DFT results

| compound | symmetry | system | measured | functional | result |
|---|---|---|---|---|---|
| tetradymite-type Sb2SeTe2 | R-3m, rhombohedral | - | band gap 0.34 eV (296 K, optical transmission) | HSE | calculated Eg 0.71 eV |
| AsInSe | Pnma, orthorhombic | - | - | a learned potential, on slabs that it relaxed and DFT didn't | area-weighted surface energy of the Wulff shape (MLIP-relaxed slabs, no DFT relaxation) 0.66 J m-2; percentage area of the dominant form in the equilibrium habit, from slabs optimised with a machine-learned interatomic potential and not DFT 23 %; equilibrium morphology flatness from MLFF-optimised slabs without DFT re-optimisation 1.39; elongation of the Wulff construction from slabs optimized with a machine learning interatomic potential but not with DFT 1.01; Wulff particle sphericity Ψ (surface slabs relaxed by a machine-learning force field, not DFT) 0.939 |
| Mn3NZn antiperovskite | - | (100) surface plane | - | RPBE | RPBE adsorption energy of H -0.31 eV; RPBE adsorption energy of N -0.51 eV; RPBE adsorption energy difference E_ads(H) − E_ads(N) 0.199 eV |
| Fe5Ge2 | C2/m, monoclinic | - | - | r²SCAN | net spin moment 1.87 μB/atom |